Compound  Symmetry  Case  Functional  Remark  Result  lab value
Pd2Ni3GeSi3  Amm2, #38  -  WC  -  DOS within ~0.4 eV of EF 0.358 states/eV per atom  -
Y2Ge2Bi  P4/mbm, #127  neutral Y vacancy, 30-atom supercell  r2SCAN+rVV10+SOC  -  DOS within ~0.4 eV of EF 0.436 states/eV per atom  -
La2IrAg  R-3m  (11-20) surface, 6.3 Å film  vdW-DF-cx  -  calculated energy band gap 0.00 eV  -
Zr3SiN  Cmcm  (100) surface, 5.1 Å film  r2SCAN+SOC  -  electron work function 3.31 eV  -
MnHfF6  R-3, #148  (10-10) surface plane, film 8.3 angstroms in thickness  HISS  -  net magnetization 0.62 Bohr magnetons per atom  -
Ga2TaSbO8  Cmmm, #65  neutral Ga vacancy, 24-atom host supercell, chemical potentials taken from the elemental phases  hybrid DFT (HSE06)  doubtful: it includes the strain energy of another functional's geometry  energy of formation 10.77 eV  -
Ti4VGe3  I4/mcm, #140  (101) surface plane, film 8.8 angstroms in thickness  hybrid DFT (HSE06)  -  calculated energy band gap 0.00 eV  -
AuCu6Sn5  P-6m2  neutral Cu interstitial, 36-atom cell, from the pure elements  DFT (LDA)  doubtful: it includes the strain energy of another functional's geometry  energy of formation -0.97 eV  -
ordered Hf0.5Zr0.5Ga  Cc, #9  -  DFT (r2SCAN)  -  lattice parameter a 5.442 Å; cell parameter along the b axis 5.442 Å; cell parameter along the c axis 10.52 Å  -
SrIrCoO6  P312, #149  -  PET-OMat-S (machine-learned potential)  without LO-TO splitting  ω_max(Γ) 652 cm^-1  -
Ta2MoN3  P-6m2, #187  -  HISS  -  DOS within ~0.2 eV of EF 0.289 states/eV per atom  -
Fr3IrF6  Fm-3m, #225  -  r2SCAN+D3(BJ)  -  formation enthalpy -2.46 eV/atom  -
PdAu2Cu4Sn5  P3m1  Ni substituting for Cu (site 1 of 4), 1 in 12  DFT-PBEsol  doubtful  substitution energy -0.55 eV  -
SrSeO3  P21/m  (100) surface, 12.6 Å film  hybrid DFT (HSE06)  -  conduction band minimum below the vacuum level 0.73 eV  -
eta-Fe5Si3  -  -  DFT (r2SCAN)  -  DOS within ~0.4 eV of EF 0.683 states/eV per atom; spin polarisation in the vicinity of the Fermi level -57.22 %; max. atomic spin moment ms 2.154 Bohr magnetons  ordered moment = 1.55 μB (D8_8 (Mn5Si3 type), for Fe, 0 K, 6g site)
Al4HfZr2C6  R-3m, #166  (10-11) surface plane, film 8.6 angstroms in thickness  DFT-PBEsol  -  electron work function 4.03 eV  -
La2YScO6  P-6m2, #187  -  hybrid DFT (HSE06)  -  ρ_calc 4.321 g/cm^3; nearest-neighbor distance averaged over all atoms 2.261 Å; lattice parameter a 6.051 Å; cell parameter along the c axis 6.152 Å; Sc–neighbour distance averaged over the 6 closest atoms 2.215 Å; Y–neighbour distance averaged over the 6 closest atoms 2.270 Å  -
Ta5W3  R32  -  PET-MAD-S 1.6 (machine-learned potential)  -  shear modulus (VRH average) 85.62 GPa; Young's modulus E in the Hill approximation 223.4 GPa; frequency of the highest optical mode at Γ in the computed cell 212.0 cm^-1; mixing energy relative to Ta and W in the Pm-3n structure -20.09 meV atom⁻¹; VRH Poisson's ratio 0.305; speed of sound (longitudinal, polycrystalline) 4.202 km s⁻¹  -
Sc5SeS5  P-1, #2  (010) surface plane, film 5.5 angstroms in thickness  HSE12s  -  calculated energy band gap 0.00 eV  -
Ga4BAs5  I-4, #82  substitutional Se impurity at the As site (next to 4 Ga), 1 out of 15  AM05  doubtful: it includes the strain energy of another functional's geometry  substitution energy 0.56 eV  -
zirconium silicate  I41/amd, #141  substitutional Rh impurity at the Zr site, 1 out of 6  DFT (r2SCAN)  doubtful: the moment doesn't fit the electron count, so bands are partly filled on this k-mesh  total magnetic moment per cell 3.222 Bohr magnetons; max. atomic spin moment ms 1.881 Bohr magnetons  -
zinc-blende boron phosphide  F-43m, #216  substitutional Te impurity at the B site, 1 out of 27  r2SCAN+rVV10  -  substitution energy 8.13 eV  -
BaLa2ZnS5  I4/mcm, #140  substitutional Ce impurity at the La site, 1 out of 8  DFT (r2SCAN)  -  calculated max. energy gap near EF 1.024 eV; calculated HOMO-LUMO gap 0.802 eV  -
SnGe8Si3  Pm, #6  neutral Si-on-Ge antisite defect (site 8 of 8), 24-atom host supercell, chemical potentials taken from the elemental phases  hybrid DFT (HSE06)  doubtful: it includes the strain energy of another functional's geometry  energy of formation 0.03 eV  -
CaNi2P2O8  R-3  Sr substituting for Ca, 1 in 4  DFT-PBEsol  -  total magnetic moment per cell 0.000 Bohr magnetons; max. atomic spin moment ms 1.570 Bohr magnetons  -
alpha′-CoFe  -  substitutional Pb impurity at the Fe site, 1 out of 16  DFT-PBEsol  -  substitution energy 1.97 eV  -
AlPSiS  P3m1, #156  -  HSE06+D3  -  lattice parameter a 3.538 Å; cell parameter along the c axis 7.935 Å; ρ_calc 2.280 g/cm^3; nearest-neighbor distance averaged over all atoms 2.279 Å; average spacing between adjacent layers 7.935 Å  -
CaGe2P2  R-3m, #166  -  rVV10  -  DOS within ~0.2 eV of EF 0.060 states/eV per atom; shear modulus (VRH average) 35.50 GPa; Young's modulus E in the Hill approximation 85.50 GPa; elastic stiffness constant C11 117.8 GPa; elastic stiffness constant C12 32.43 GPa; elastic stiffness constant C13 24.69 GPa  -
L12 TaRh3  -  substitutional Mo impurity at the Ta site, 1 out of 8  DFT (r2SCAN)  -  lattice parameter a 3.859 Å; average distance from the dopant site to its 12 nearest neighbors 2.707 Å; volume change per atom -0.338 %  -
ScBiSe3  P21/m, #11  (010) surface plane, film 7.9 angstroms in thickness  hybrid DFT (HSE06)  -  E_surf 0.45 J m-2  -
plutonium monoantimonide  Fm-3m, #225  -  BLYP  -  DOS within ~0.2 eV of EF 2.973 states/eV per atom; avg. Fermi velocity vF 0.832 10⁵ m/s; spin polarisation in the vicinity of the Fermi level 98.00 %; max. atomic spin moment ms 5.022 Bohr magnetons  ordered moment = 0.75 μB (for Pu, at a low temperature, by neutron diffraction, on a single crystal)
CsCd4P3  P4/mmm, #123  neutral H at an interstitial site, 32-atom host supercell, chemical potentials taken from the elemental phases  DFT-PBEsol  -  energy of formation 0.53 eV  -